| Crystal | Symmetry | Functional | Result | measured |
|---|---|---|---|---|
| monoclinic La$_3$YO$_6$ | Pm, #6 | DFT-r2SCAN | enthalpy of formation -3.71 eV per atom | - |
| cubic Mg$_2$RuPt | Fm$\bar{3}$m, #225 | DFT-r2SCAN | cell volume per atom 15.1 Å³ per atom | - |
| monoclinic Cr$_2$Pu$_2$S$_5$ | P2$_1$/m, #11 | DFT-r2SCAN | crystallographic density D$_x$ 6.40 g/cm³; formation energy with respect to competing phases 140 meV/atom; energy of cohesion 4.61 eV per atom; DOS at the Fermi level 0.42 per eV per atom | - |
| orthorhombic Nb$_5$Si$_2$B | Fmmm, #69 | DFT-PBE | crystallographic density D$_x$ 7.21 g/cm³; formation energy with respect to competing phases 27 meV/atom; energy of cohesion 6.94 eV per atom; DOS at the Fermi level 0.24 per eV per atom | - |
| Ba2CrSbO6 | P-6m2 | r²SCAN+rVV10 | maximum local moment m$_{max}$ 2.31 μ_B; μ$_{0M}$ 0.00 T; min(E$_{non}$-FM) − E$_{FM}$ -85 meV per magnetic atom | - |
| rhombohedral Fe$_3$VO$_6$ | R3, #146 | r²SCAN+U | cell volume per atom 10.2 Å³ per atom | - |
| CsI₃In | Pnma | r²SCAN+rVV10 | crystallographic density D$_x$ 4.75 g/cm³; formation energy with respect to competing phases 19 meV/atom; energy of cohesion 2.64 eV per atom; DOS at the Fermi level 0.23 per eV per atom | - |
| rhombohedral VW$_2$C$_3$ | R$\bar{3}$m, #166 | DFT-r2SCAN | crystallographic density D$_x$ 12.72 g/cm³; formation energy with respect to competing phases 55 meV/atom; energy of cohesion 7.51 eV per atom; DOS at the Fermi level 0.32 per eV per atom | - |
| monoclinic Ba$_2$PdH$_4$ | P2$_1$/m, #11 | DFT-HSE06 | calculated band gap E$_g$ 1.89 eV | - |
| monoclinic MgScO(BO$_3$) | C2/m, #12 | DFT-PBE | crystallographic density D$_x$ 3.25 g/cm³; formation energy with respect to competing phases 33 meV/atom; energy of cohesion 6.40 eV per atom | MgScO(BO3) (warwickite, Pnma): density 3.325 g/cm³ (X-ray diffraction) |
| tetragonal LiZn$_2$InSe$_4$ | P$\bar{4}$2m, #111 | DFT-r2SCAN | cell volume per atom 24.2 Å³ per atom | - |
| Bi3Al2Te3Br9 | Cm | r²SCAN+D4 | net spin moment 0.00 μB per atom | - |
| hexagonal LiBeSb | P6$_3$mc, #186 | r²SCAN+rVV10 | cell volume per atom 16.8 Å³ per atom | volume 16.78 Å³/atom (diffraction) |
| rhombohedral Sr$_3$Ir$_2$O$_9$ | R$\bar{3}$m, #166 | DFT-r2SCAN | maximum local moment m$_{max}$ 0.93 μ_B; μ$_{0M}$ 0.00 T; min(E$_{non}$-FM) − E$_{FM}$ -155 meV per magnetic atom | - |
| Mg2Ir3Ga | P-3m1 | DFT-r2SCAN | net spin moment 0.00 μB per atom | - |
| Ca2ThI6 | P3m1 | DFT-HSE06 | calculated E$_g$^dir 0.99 eV | - |